Simulation summary

Al1 Ga4 In1 Ni6 (I4/mmm)
functional: PET-OMat-S (machine-learned potential)
bulk modulus: 144 GPa

As1 B1 Ga1 Sb1 (Cc)
functional: PBEsol
bulk modulus: 85 GPa

Bi1 S4 Tl2 Y1 (P2/m)
functional: PBEsol
bulk modulus: 50 GPa

K1 Na1 Nb2 O6 (R3m)
functional: SevenNet-l3i5 (machine-learned potential)
bulk modulus: 118 GPa
measured: K1 Na1 Nb2 O6 (alloy, Amm2): bulk modulus 127.7 GPa (resonant ultrasound spectroscopy)